{"compound": "WReSn", "space_group": "I4/mmm, no. 139", "method": "GGA-PBEsol", "remark": "doubtful", "DOS within ~0.4 eV of E_F [states/eV per atom]": 0.432}
{"compound": "MgFe6Ge6", "space_group": "P6/mmm, no. 191", "method": "GGA-PBEsol", "DOS within ~0.4 eV of E_F [states/eV per atom]": 0.807, "near-E_F spin polarization [%]": -51.72, "largest on-site spin moment [μB]": 1.311, "measured": "ordered moment 1.59 μB (for Fe, powder neutron diffraction)"}
{"compound": "T′-lanthanum cuprate", "space_group": "I4/mmm, no. 139", "system": "O-site Cl (Cl_O) (4-fold site), 1/20 substitution", "method": "GGA-PBEsol", "DOS within ~0.4 eV of E_F [states/eV per atom]": 0.106}
{"compound": "Sr2MgAg4Ga3", "space_group": "P-4m2, no. 115", "system": "neutral Mg-on-Ag antisite defect (Mg_Ag) (site 1 of 3), calculated in a cell of 30 atoms", "method": "r2SCAN+D3(BJ)-ATM", "DOS within ~0.4 eV of E_F [states/eV per atom]": 0.486}
{"compound": "TiMoS2Se2", "space_group": "P3m1, no. 156", "system": "neutral Ti-site vacancy (V_Ti), calculated in a cell of 24 atoms", "method": "GFN1-xTB (tight binding)", "remark": "doubtful: it relaxed to a cell whose proportions differ from the given one's by over 8%", "DOS within ~0.4 eV of E_F [states/eV per atom]": 0.343}
{"compound": "Pd9Al2Bi", "space_group": "P4/mmm, no. 123", "system": "Bi-site Sn (Sn_Bi), 1/4 substitution", "method": "rev-vdW-DF2", "DOS within ~0.4 eV of E_F [states/eV per atom]": 0.543}
{"compound": "platinum sesquisulfide", "space_group": "R-3m, no. 166", "method": "MS-PBEl", "DOS within ~0.4 eV of E_F [states/eV per atom]": 0.237}
{"compound": "K4PtP2", "space_group": "R-3m, no. 166", "method": "SG4", "remark": "doubtful: a missing or small moment may come from starting with too little spin, or none", "DOS within ~0.4 eV of E_F [states/eV per atom]": 0.647}